{"formula": "Ni₂In₂O₅", "sg": "Cmc2₁, No. 36", "xc": "PBE+U", "volume [Å³ per atom]": 13.2}
{"formula": "cubic strontium tin oxide", "sg": "Pm3̄m, No. 221", "case": "under uniaxial strain of +2% in the [001] direction", "xc": "DFT-PBE", "volume [Å³ per atom]": 14.1, "experiment": "unstrained SrSnO3 (Pnma): volume = 13.13 Å³/atom (diffraction)"}
{"formula": "In₆PAs₅", "sg": "Cm, No. 8", "xc": "DFT-r2SCAN", "volume [Å³ per atom]": 28.0}
{"formula": "BaSr2Ti3O9", "sg": "Cmmm", "case": "+1% biaxial strain in the (001) plane", "xc": "DFT-PBEsol", "volume [Å³ per atom]": 12.3}